We ran PBE on AlY$_2$N$_3$ [C2/m] and found that its volume per atom is 13 A^3/atom.
Measurements on HfSiO4 (I41/amd) find a volume of 10.73 Å³/atom (diffraction). We ran PBE on hafnium orthosilicate (HfSiO$_4$) [Cmmm] and found that its volume per atom is 10 A^3/atom.